- Mg2PtO4 (space group Cmmm): r2SCAN meta-GGA volume 11.0 Å^3/atom
- TiWCAs (space group P63mc): PET-MAD-S 1.6 (machine-learned potential) enthalpy of formation -0.55 eV per atom
- Ag5Au (space group Pmmm): DFT (PBEsol) volume 16.7 Å^3/atom
- In3AlAs4 (space group P3m1), +1.5% biaxial strain in the (0001) plane, other dimensions held: DFT-LDA strain energy per atom 5.285 meV/atom, mean in-plane stress σ_∥ (positive = tensile) 2.096 GPa
- SrZnO2 (space group Pnma), at 4 GPa: PET-MAD-S 1.6+D3(BJ) (machine-learned potential) (remark: without LO-TO splitting) highest phonon wavenumber at q = 0 (without LO–TO splitting) 665 cm-1
- rutile GeO2 (space group P42/mnm), +2% uniaxial strain along [001]: r2SCAN meta-GGA average strain perpendicular to the loading direction -0.655 %
- Nb2CrMo3 (space group R-3m): HSE06 hybrid DFT density of states within about 0.4 eV of the Fermi energy 0.679 states/eV per atom, polycrystalline shear modulus in the Voigt-Reuss-Hill approximation 60.74 GPa, E_VRH 168.3 GPa, highest Γ-point phonon frequency of the simulation cell 367.8 cm-1, mixing energy relative to NbCr2 and NbMo2 in the Fd-3m structure 5.516 meV/atom, ν_H 0.385
- In4Al2As3Bi3 (space group P3m1): DFT (PBEsol) polycrystalline shear modulus in the Voigt-Reuss-Hill approximation 16.60 GPa, E_VRH 44.34 GPa, elastic modulus C11 63.85 GPa, elastic modulus C12 35.60 GPa, elastic modulus C13 30.03 GPa, elastic modulus C33 88.10 GPa
- In6WO12 (space group R-3), -3.6% uniaxial strain along [0001]: SevenNet-0 (machine-learned potential) strain energy per atom 9.015 meV/atom, axial stress under uniaxial loading (tensile positive) -6.317 GPa
- WMnO4 (space group Cmmm): r2SCAN meta-GGA volume 11.2 Å^3/atom [measured: WMnO4 (P2/c): volume = 11.50 Å³/atom (diffraction)]
- KTlS (space group P3m1): DFT (PBEsol) enthalpy of formation -0.71 eV per atom
- Heusler TaCo2Al, -2.25% uniaxial strain along [110], other dimensions held: HSE06 hybrid DFT softest optical mode frequency at q = 0 (negative if unstable) 199.6 cm-1
- Sc3RhZn2 (space group P4/mmm), on the lattice of Y3RhZn2: HSE06 hybrid DFT density of states within about 0.2 eV of the Fermi energy 0.573 states/eV per atom
- Rh5Zn (space group Cmmm): HSE06 hybrid DFT softest optical mode frequency at q = 0 (negative if unstable) 117.2 cm-1
- Ga3AlAsSb3 (space group P3m1), -3% uniaxial strain along [11-20], other dimensions held: r2SCAN meta-GGA (remark: without LO-TO splitting) highest phonon wavenumber at q = 0 (without LO–TO splitting) 341 cm-1
- CdMgPtSb (space group F-43m): N12 density of states within about 0.2 eV of the Fermi energy 0.540 states/eV per atom, average band velocity magnitude at E_F 6.650 10⁵ m/s